triniobium tin (space group Pm-3m, no. 221), -1.5% biaxial strain in the (111) plane by PW91 -> mean atomic volume 18.6 Å³ per atom; vs experimental value: unstrained Nb3Sn (Pm-3n): volume 18.49 Å³/atom (diffraction)
BiRuO3 (space group R3c) by MACE-MPA-0 (machine-learned potential) -> mean atomic volume 12.8 Å³ per atom
PbEuSeTe (space group R3m, no. 160) by GGA-PBEsol -> mean atomic volume 30.7 Å³ per atom
Al4CuAu (space group I422, no. 97) by EAM (force field) -> mean atomic volume 17.3 Å³ per atom